CaInGeH (space group P3m1)
functional: vdW-DF3-opt2
lowest optical-branch frequency at the BZ center (negative for an imaginary mode): 126.3 1/cm

YGaO$_2$S (space group P4mm)
functional: DFT (PBEsol)
mean atomic volume: 15.2 Å^3/atom

RbCsSe (space group P4/nmm)
functional: DFT (PBEsol)
remark: doubtful
hole eff. mass (directional harmonic avg.): 1.720 m_0

chalcopyrite MgSiAs2 (space group I-42d), -1.5% biaxial strain in the (001) plane
functional: DFT-LDA
calculated minimum direct energy gap: 1.195 eV
observed: unstrained MgSiAs2 (I-42d): optical gap 1.83 eV (at an unstated temperature)

BeCd$_3$S$_4$ (space group P$\bar{4}$3m)
functional: PBEsol+D3(BJ)
one-third of the trace of the high-frequency dielectric tensor: 6.135
zero-frequency electronic refractive index (directional average): 2.477
birefringence Δn (n$_e$ − n$_o$): 0.000

Au$_6$LiAg (space group Cmmm), -0.75% uniaxial strain along [010]
functional: HSE06 hybrid DFT
mean atomic volume: 17.1 Å^3/atom

Cd$_4$SrO$_5$ (space group I4/m)
functional: WC
hole eff. mass (directional harmonic avg.): 1.213 m_0
Voigt–Reuss–Hill shear modulus: 58.56 GPa
Young's modulus (Voigt–Reuss–Hill average): 154.1 GPa
second-order elastic constant C$_{11}$: 233.4 GPa
second-order elastic constant C$_{12}$: 107.1 GPa

NaYSeTe (space group R3m)
functional: r2SCAN meta-GGA
ΔH$_f$: -1.79 eV atom⁻¹